Calculated properties

Task: estimate the GGA-PBEsol result for Bi1 Sb3 Se2 Te4 [#44] (at 0.5 GPa).
Answer: theoretical energy band gap 0.00 eV

As measured, unstrained In1 Sb1 Se3 (Pnma) has a band gap of 0.92 eV (optical measurement).
Task: estimate the PBE+D3(BJ) result for In1 Sb1 Se3 [#160] (in the BiSbSe3 lattice).
Answer: theoretical energy band gap 0.45 eV